Simulation summary

Calculations on LuCuAsO (P4/nmm) with r2SCAN yield a reflectance contrast between polarisations at 555 nm of 11 points.
With isotropic Eliashberg theory in r²SCAN, we obtain for Hf2Nb2In (#129) a superconducting critical temperature T_c (isotropic Migdal–Eliashberg, r2SCAN) of 8.6 K.
Calculations on rhombohedral BN with r²SCAN+rVV10 yield an energy barrier for interlayer sliding of 0.97 meV/Å^2 and a sliding barrier ΔE_slide (larger value if there are two inequivalent gaps) of 0.97 meV/Å^2.
Calculations on Be7SiN6 (#166) (temperature: 300) with Boltzmann equation in PET-MAD, on a structure that the potential relaxed and DFT didn't yield a phonon ⟨Γ/ω⟩ at 300 K (MLIP, BTE) of 10.72 %.
With r2SCAN, we obtain for Sc3BN (#63) a crystal density of 3.61 g/cm³, an energy relative to the most stable decomposition products of 129 meV/atom, an E_coh per atom of 5.63 eV per atom and a density of states at the Fermi energy of 0.60 per eV per atom.
With r2SCAN, we obtain for MgZn2N2 (#164) a crystal density of 5.60 g/cm³, an energy relative to the most stable decomposition products of 30 meV/atom and an E_coh per atom of 3.17 eV per atom.
With r2SCAN, we obtain for ThSc3Ru4 (#166) a charge-current spin polarization P_j (majority spin positive) of 0.00 %, a minimum plasma energy ħω_p over all directions of 3.80 eV, a free-carrier plasma frequency along the direction where it is highest of 3.94 eV, a ρ × λ of 17.1 10⁻¹⁶ Ω m², a ρλ along the best axis of 16.8 10⁻¹⁶ Ω m² and a resistivity–mean free path product along the least favorable axis of 17.5 10⁻¹⁶ Ω m².
Calculations on Mg2Be2Al2Te7 (C2) with r2SCAN yield a B_0 of 38 GPa.
Calculations on the (311) surface of HfGe2 (Fddd) with r2SCAN yield an E_surf of 1.41 J m-2.
With r²SCAN+rVV10, we obtain for Sr5Zr2Ti2NbN10 (#75) a shear modulus of 49 GPa and an E of 131 GPa.
Calculations on Sr2EuMgSi2O8 (#14) (temperature: 300) with r2SCAN (remark: without scattering by spins) yield a LTC in the direction of easiest heat flow at 300 K from the phonon Boltzmann equation at the r2SCAN level of 1.55 W/m·K, a κ_L (avg., isotopically pure, 300 K, r2SCAN-BTE) of 1.48 W/m·K, a lattice thermal conductivity κ_a at 300 K from r2SCAN BTE calculations of 1.51 W/m·K, a phonon thermal conductivity along b at 300 K from r²SCAN Boltzmann transport calculations of 1.48 W/m·K and a lattice thermal conductivity κ_L in the c direction at 300 K from the phonon BTE with the r2SCAN functional of 1.44 W/m·K.
With rev-vdW-DF2, we obtain for HfMoTe2SeS (#164) a crystal density of 7.24 g/cm³, an energy relative to the most stable decomposition products of 13 meV/atom and a density of states at the Fermi energy of 0.09 per eV per atom.
With r2SCAN, we obtain for Ir2SnSb4Te (Pnnm) an average volume per atom of 25.6 Å^3/atom.
Calculations on SnIF (#129) (gap: HSE06, wavelength: 248, period: 100, width: 30, height: 150) with r²SCAN with the gap of HSE06, with independent particles yield a film refractive index at 248 nm of 3.09 and a 248 nm k value of the film of 1.89.
Calculations on Ba2CuO3 (#63) with r²SCAN+U yield a calculated absorption onset offset E_onset − E_g of 0.01 eV, a birefringence (λ = 589 nm) of 1.424 and an optical constant n at 589 nm of 2.47.
With vdW-DF3-opt2, we obtain for Ta3C2S2 (#166) a formation enthalpy of -0.88 eV per atom.
Calculations on BaCdSiS4 (Ama2) with r²SCAN, of the electrons alone, at long wavelengths yield a double refraction of 0.165 and a refr. index of 2.141.
With r²SCANh, we obtain for GaSiAs (P212121) a net spin moment of 0.00 Bohr magnetons per atom.
Calculations on Na6Cu3Ti2GeO12 (#12) with r²SCAN, with HSE06's ε∞ yield a maximum phonon frequency ω_max at Γ (with NAC) of 687 cm-1 and a Δn(0) of 3.26.
With perturbation theory (r²SCAN), we obtain for Ag2ZnO2 (#92) (temperature: 900, bands: hse06, carriers: electrons, doping: 19) a high-frequency dielectric constant ε_∞ used in the AMSET calculation of 6.8.
With r2SCAN, we obtain for calcite-type GaBO3 an average volume per atom of 8.6 Å^3/atom. When it is measured, the volume is 8.53 Å³/atom (100 K, diffraction).
Calculations on RbAuZn2 (R3m) with r2SCAN yield a net spin moment of 0.00 Bohr magnetons per atom.
Calculations on the (100) surface of L10 MnGa (P4/mmm) with r2SCAN yield an E_surf of 1.51 J m-2.
Calculations on V5P9 (Cm) with r2SCAN yield a R(58.4 nm) from TDDFT of 38.7 %, a R(30.4 nm) from TDDFT of 0.15 %, a TDDFT absorption depth at 58.4 nm of 12.2 nm and a TDDFT absorption depth at 30.4 nm of 52.2 nm.